1. Cd2SnS2Se (Imm2): GGA-PBEsol atomic volume 21.9 Å³/atom
2. IrRhCu6 (P-6m2), at 8 GPa: GGA-PBE atomic volume 12.2 Å³/atom
3. Cd2ZnTe3 (P3m1): PET-OMAD-S (machine-learned potential) atomic volume 32.1 Å³/atom
4. cubic CsO4Cl (F-43m), +3.6% (111) biaxial strain: SevenNet-l3i5 (machine-learned potential) atomic volume 22.7 Å³/atom; vs expt.: unstrained CsO4Cl (F-43m): volume 21.01 Å³/atom (diffraction)
5. NaAg2 (Fd-3m): vdW-DF-cx atomic volume 20.5 Å³/atom; vs expt.: volume 20.72 Å³/atom (diffraction)
6. orthorhombic perovskite scandium aluminate: GGA-PBEsol atomic volume 9.3 Å³/atom; vs expt.: volume 9.30 Å³/atom (283 K, diffraction)
7. barium silver antimonide (Ba2AgSb) (Fm-3m), -1.5% (001) biaxial strain: GGA-PBEsol atomic volume 33.9 Å³/atom
8. In3Ga3PAs5 (Pmm2): GGA-PBEsol atomic volume 24.9 Å³/atom
9. scandium manganese tin germanide (ScMn6Sn4Ge2) (P6/mmm): GGA-PBE atomic volume 16.2 Å³/atom
10. potassium platinum silicide (K2PtSi2) (P-3m1): WC atomic volume 36.7 Å³/atom
11. Sr2InVO6 (P4/mmm): GGA-PBEsol atomic volume 12.7 Å³/atom
12. cesium cadmium lead bromide (Cs2CdPbBr6) (Fm-3m), -1% (001) biaxial strain: PBE+D3(BJ) atomic volume 37.3 Å³/atom